DFT results

| crystal | space group | system | method | remark | computed E_gap [eV] | experiment |
|---|---|---|---|---|---|---|
| TaTe₄ | P4/mcc, tetragonal | -0.8% [001] uniaxial strain | HSE | - | 0.0 | unstrained TaTe4 (P4/mcc): band gap = 0 eV (metallic, no gap) |
| CoTe₅ | P2/m, monoclinic | P = 1 GPa | HSE | doubtful | 0.0 | - |